Simulation summary

OFR2 gives triclinic C12H11Cl3CoN6 (space group P-1) (under 0.5 GPa pressure) a magnetic moment per atom of 0.1 μB per atom.

r2SCAN meta-GGA gives LaFeO3 (space group Imma) a magnetic moment per atom of 0.0 μB per atom. Measurements on LaFeO3 (orthorhombic perovskite, Pnma) find a saturation moment per atom of 0.0088 μB (single crystal, in a saturating field, weak ferromagnetic moment of canted antiferromagnet).

DFT-LDA gives tetragonal Ti2CoPt2CuAl2 (space group P-4m2) (+4.5% shear deformation between [001] and [100]) (remark: not the ground state) a magnetic moment per atom of 0.2 μB per atom.

DFT (PBEsol) gives tetragonal NiBi2O6 (space group P4_2/mnm) (ferromagnetic) a magnetic moment per atom of 0.1 μB per atom.

r2SCAN meta-GGA gives cubic TaNiCo4 (space group F-43m) a magnetic moment per atom of 1.0 μB per atom.

r2SCAN meta-GGA gives MgMnRhPt (space group F-43m) a magnetic moment per atom of 1.1 μB per atom.

r2SCAN meta-GGA predicts that orthorhombic Sr2CuCrO3S (space group Pmmn) (up-up-down-down antiferromagnetic order) has a magnetic moment per atom of 0.0 μB per atom.

PBEsol+SOC gives monoclinic NpSi (space group P2_1/m) (under biaxial strain of +4.5% in the (100) plane, other dimensions fixed) a magnetic moment per atom of 0.0 μB per atom.

r2SCAN meta-GGA gives tetragonal TiCo4Ge3 (space group I4/mmm) a magnetic moment per atom of 0.5 μB per atom.

r2SCAN+rVV10 gives Ru6Co6CuNi3 (space group Fmm2) a magnetic moment per atom of 1.0 μB per atom.

SCAN+rVV10 gives trigonal VMo2Se2Te4 (space group P3m1) (in the HfMo2Se2Te4 lattice) a magnetic moment per atom of 0.1 μB per atom.

r2SCAN-L predicts that orthorhombic FeB (space group Cmcm) (uniaxial [010] strain of +1.5%, laterally clamped) has a magnetic moment per atom of 0.7 μB per atom. Experimentally, unstrained FeB (Pnma) has a saturation moment per atom of 0.549 μB (powder, magnetometry).

DFT (PBEsol) gives cubic Sr2RuBiO6 (space group Fm-3m) a magnetic moment per atom of 0.3 μB per atom.

r2SCAN meta-GGA gives tetragonal Sc3CoCu2 (space group P4/mmm) a magnetic moment per atom of 0.1 μB per atom.

DFT (PBEsol) predicts that monoclinic Cr3AgS8 (space group C2/m) has a magnetic moment per atom of 0.2 μB per atom.

DFT (PBEsol) predicts that CrFe2S4 (space group Cm) has a magnetic moment per atom of 0.1 μB per atom.